DFT results

alpha-lithium aluminum hexahydride | DFT-r2SCAN | cell volume per atom: 8.7 Å3/atom; vs measured: volume = 8.94 Å³/atom (diffraction)
CaZnAl (P-6m2) | DFT-r2SCAN | cell volume per atom: 21.9 Å3/atom
Co9Pt (Amm2) | DFT-r2SCAN | cell volume per atom: 11.2 Å3/atom
K2Rb4Te3Xe3 (I4/mmm) | DFT-r2SCAN | cell volume per atom: 42.6 Å3/atom
KMgO8 (I-4c2) | DFT-r2SCAN | cell volume per atom: 14.2 Å3/atom
ScW7 (Im-3m) | DFT-r2SCAN | cell volume per atom: 16.2 Å3/atom
Ag2Se (silver selenide) (R32) | DFT-PBE | cell volume per atom: 36.7 Å3/atom; vs measured: Ag2Se (P212121): volume = 19.86 Å³/atom (290 K, diffraction)
alpha-ferric oxide | PBE0 | cell volume per atom: 10.0 Å3/atom; vs measured: volume = 10.06 Å³/atom (diffraction)
Cs2TcNCl5 (I4mm) | r²SCAN+rVV10 | cell volume per atom: 28.4 Å3/atom
EuIr2 (Fd-3m) | DFT-PBE | cell volume per atom: 18.7 Å3/atom
Mg5Ni3Mn2O9 (P4/mmm) | DFT-r2SCAN | cell volume per atom: 9.6 Å3/atom
I3IrTe6 (R-3c) | r²SCAN+rVV10 | cell volume per atom: 34.4 Å3/atom
K2LiBN2 (I4/mmm) | DFT-r2SCAN | cell volume per atom: 17.6 Å3/atom
Bi2Cs2NaY (Ibam) | DFT-PBE | cell volume per atom: 45.0 Å3/atom
Li2CdGe (P4/nmm) | DFT-r2SCAN | cell volume per atom: 16.6 Å3/atom
MgNaSb (P4/nmm) | DFT-PBE | cell volume per atom: 27.9 Å3/atom; vs measured: volume = 27.57 Å³/atom (diffraction)
BaSr2As2 (Pnma) | DFT-r2SCAN | cell volume per atom: 38.8 Å3/atom
BaCl4Tl2 (P4/mmm) | r²SCAN+rVV10 | cell volume per atom: 29.5 Å3/atom
SiTe4 (R-3m) | PBE+D3 | cell volume per atom: 27.3 Å3/atom
Mg2Co3O8 (P-1) | r²SCAN+U | cell volume per atom: 9.7 Å3/atom
V2MoO8 (P1), no spin | r²SCAN+rVV10 | cell volume per atom: 13.1 Å3/atom; vs measured: V2MoO8 (Cmm2): volume = 13.18 Å³/atom (diffraction)
CoNiSi2W2 (P21/m) | DFT-r2SCAN | cell volume per atom: 12.0 Å3/atom
O3-NaO2Sc (R-3m) | DFT-PBE | cell volume per atom: 12.0 Å3/atom; vs measured: volume = 11.77 Å³/atom (diffraction)
Hg2Cd5S6Cl2 (Imm2) | r²SCAN+rVV10 | cell volume per atom: 26.0 Å3/atom